When InAl2 [P-3m1, #164] is calculated with DFT (PBEsol), the ΔHf is 0.15 eV/atom.
As measured, GaP (P63mc) has a band gap of 2.19 eV (nanostructure, film, 10 K, photoluminescence excitation). When wurtzite GaP [P63mc] is calculated with PBE0, the calculated Eg is 2.91 eV.
We ran PET-OMat-S+D3(BJ) (machine-learned potential) on InGaSSe [P-6m2, #187] (-3% uniaxial strain along [1-100]) and found that its average volume per atom is 24.9 Å3/atom.
We ran DFT (LDA) on CdHgBr4 [P-4m2, #115] and found that its calculated lowest direct bandgap is 1.496 eV.